## monoclinic Na5CuAs2 (space group C2/m, No. 12)
HSE results
theoretical Eg: 1.04 eV

## YbPtGe (space group Pnma), (001) surface, 14.9 Å film
HSE results
theoretical Eg: 0.00 eV
observed: bulk YbPtGe (Pnma): band gap = 0 eV (a metal, no gap)

## orthorhombic Co3Cu2Al8 (space group Cmmm, No. 65)
r²SCAN results
theoretical Eg: 0.00 eV

## rhombohedral Ca4La (space group R-3m, No. 166), (11-20) facet, 7.6 Å thick
vdW-DF-C09 results
theoretical Eg: 0.00 eV

## monoclinic ZnGe2O5 (space group C2/c, No. 15)
HSE results
theoretical Eg: 3.94 eV

## fergusonite LuNbO4 (space group C2/c), (110) surface, 9.3 Å film
r²SCAN results
theoretical Eg: 3.87 eV

## tetragonal TaCo8 (space group I4/mmm, No. 139), (110) facet, 10.6 Å thick
PBEsol+DMFT results
theoretical Eg: 0.00 eV

## Pt2Pd2Ni5 (space group C2/m), (100) surface, 15.6 Å film
HISS results
theoretical Eg: 0.00 eV

## Au2InSn, thin (11-20)-oriented layer, ≈8-Å-thick layer, indices in the ordered crystal's lattice basis
GGA-PBEsol results
theoretical Eg: 0.00 eV

## tetragonal Ag2CuSnTe4 (space group I-42m, No. 121), (100) facet, 6.1 Å thick
HISS results
theoretical Eg: 0.00 eV

## orthorhombic YNi2Zn (space group Pmma, No. 51)
LDA results
theoretical Eg: 0.00 eV

## cubic Rh2NiAl (space group Fm-3m, No. 225), (110) facet, 8.3 Å thick
HISS results
theoretical Eg: 0.00 eV

## monoclinic TaSn4S5Se5 (space group Cm, No. 8), atomically thin sheet, 2-layer
r2SCAN+rVV10 results
theoretical Eg: 0.00 eV

## orthorhombic Ag2SiS3 (space group Cmc21, No. 36), (100) facet, 11.4 Å thick
HSE results
theoretical Eg: 2.87 eV

## tetragonal Zr2AuGe2 (space group P4/mbm, No. 127), (100) facet, 3.4 Å thick
r2SCAN+SOC results
theoretical Eg: 0.00 eV

## Nb2Ru, (001) film, about 10 Å thick, with Ta for the outermost Nb
HISS results
theoretical Eg: 0.00 eV

## tetragonal GdCuOSe (space group P4/nmm, No. 129), (100) facet, 7.8 Å thick
HISS results
theoretical Eg: 2.25 eV

## monoclinic Ba3CaZn2N2Sb2 (space group Pm, No. 6)
optB88-vdW results
theoretical Eg: 0.40 eV

## tetragonal Sc5Ru4Rh (space group P4/mmm, No. 123)
HISS results
theoretical Eg: 0.00 eV

## monoclinic Ir7Rh3 (space group C2/m, No. 12)
HSE results
theoretical Eg: 0.00 eV

## tetragonal Ta5Fe (space group P4/mmm, No. 123)
HSE results
theoretical Eg: 0.00 eV

## orthorhombic La5Ga2 (space group Ibam, No. 72), (110) facet, 14.0 Å thick
GGA-PBEsol results
theoretical Eg: 0.00 eV

## orthorhombic Au3In4Sb2 (space group Immm, No. 71), (010) facet, 7.0 Å thick
r²SCAN results
theoretical Eg: 0.00 eV

## orthorhombic TiTaNi2Si2 (space group Amm2, No. 38), (010) facet, 7.9 Å thick
MVS results
theoretical Eg: 0.00 eV

## tetragonal SrBa2NSb (space group P4/mmm, No. 123)
HSE results
theoretical Eg: 0.32 eV

## monoclinic Co2AgCu2Al5 (space group Cm, No. 8), (010) facet, 8.0 Å thick
optB88-vdW results
theoretical Eg: 0.00 eV

## orthorhombic Ba3NiRu2Ir3As6 (space group F222, No. 22)
SOGGA results
theoretical Eg: 0.00 eV

## MnCr3Ga2 (space group Amm2)
vdW-DF-cx results
theoretical Eg: 0.00 eV

## tetragonal Y4IrAg3 (space group P4/mmm, No. 123)
r2SCAN+rVV10 results
theoretical Eg: 0.00 eV

## layered antiperovskite Na4OI2, (100) facet, 9.3 Å thick
MS-PBEl results
theoretical Eg: 2.56 eV

## monoclinic Zr2VSe6 (space group C2/m, No. 12)
HSE03 results
theoretical Eg: 0.00 eV

## rhombohedral RbEuS2 (space group R-3m, No. 166)
HSE results
remark: doubtful
theoretical Eg: 1.14 eV